Calculated properties

formula; space group; system; theory; calculated Eg^dir [eV]; experiment
MgSc₂GeO₆; P4/mmm; -; B3LYP; 3.747; -
ScIn2GaO6; R3; -1.6% uniaxial strain along [11-20]; RPBE; 2.967; -
ordered Si₀.₅Ge₀.₅; P3m1; -; PBE+SOC; 0.772; -
Mg2SeTe; R3m; -; WC; 1.742; -
BiScO₃; R3c; same cell size and shape as BiFeO₃; HSE06 hybrid DFT; 4.078; -
PbSc₂B₂O₇; R32; +2% axial strain along [0001] at fixed cross-section; WC; 4.171; -
Zn₆S₂Se₃Te; P3m1; -; WC; 0.215; -
ordered In₁.₅Ga₀.₅O₃; R3; +2% (0001) biaxial strain; DFT-LDA; 1.525; -
Ga₂O₃; R3̄; -; PBE0@PBE; 5.361; Ga2O3 (β, C2/m): smallest direct gap 4.9 eV (ARPES)
NaMgHI₂; P2/m; -; HSE06@PBE; 3.993; -
HfSeO5; Pnma; -; HSEsol; 4.442; -
cubic SrHfO3; Pm-3m; -; HSE06 hybrid DFT; 5.070; SrHfO3 (Pnma): band gap 6.1 eV (film, spectroscopic ellipsometry)